First-principles data

Compound & Symmetry & Method & Remark & Cell volume per atom [Å³ per atom] & measured \\
\hline
AsGa5P3Sb & P1 & optB88-vdW & - & 23.3 & - \\
gallium aluminum indium antimonide (Ga4Al3InSb8) & P3m1 & MACE-MPA-0 (machine-learned potential) & - & 30.5 & - \\
Si4Ge3Sn & Cm & MACE-MPA-0 (machine-learned potential) & - & 23.2 & - \\
PbSnSTe & P4/mmm & PET-OMAD-S (machine-learned potential) & - & 28.8 & - \\
HgTe (mercury(II) telluride) & F-43m & DFT-LDA & doubtful & 33.2 & volume 33.50 Å³/atom (diffraction) \\
iron titanium sulfide (FeTi2S4) & C2/m & SevenNet-0 (machine-learned potential) & - & 15.7 & - \\
α-elemental tin & Fd-3m & DFT (PBEsol) & - & 34.9 & volume 34.19 Å³/atom (diffraction) \\
AlAsGa3In2P5 & Cm & GFN1-xTB (tight binding) & - & 23.3 & - \\
Hf2TiCN2 & I4mm & DFT (PBEsol) & - & 11.0 & - \\
Ag-Cu-In compound Ag3Cu3In2 & Pmm2 & DFT (PBEsol) & - & 16.5 & - \\
InAlPAs & Pmn21 & DFT-LDA & - & 23.4 & - \\
GeSb2Te4 (GST-124) & R3m & rVV10 & - & 32.8 & - \\
GeN4Si2 & P21/m & DFT (PBE) & - & 11.3 & - \\
sodium zinc mercury arsenide (Na2ZnHgAs2) & P-4m2 & DFT (PBEsol) & - & 21.8 & - \\
magnesium zinc oxide (MgZnO2) & R3m & rigid-ion Morse (force field) & - & 11.9 & - \\
Ti-Ni-Au-Zn compound TiNi2AuZn2 & P4mm & PET-OMat-S (machine-learned potential) & - & 13.8 & - \\
Hf3SnC4 & P-43m & DFT (PBE) & - & 16.3 & - \\
SSeZn2 & P-4m2 & Stillinger-Weber (force field) & - & 21.5 & - \\
HfZrC2 & P-6m2 & DFT (PBEsol) & - & 12.4 & - \\
TiSiO4 & Cmmm & DFT-LDA & - & 8.9 & - \\
C2Hf2NNb2P & I4/mmm & DFT (PBEsol) & - & 12.7 & - \\
Hg2SO4 (dimercury sulfate) & P2/c & rev-vdW-DF2 & - & 17.0 & volume 16.61 Å³/atom (diffraction) \\
ZnHfO3 & R3c & SevenNet-l3i5 (machine-learned potential) & - & 11.9 & - \\
Ge2SSe2Sn2Te & Pm & DFT-LDA & - & 23.9 & - \\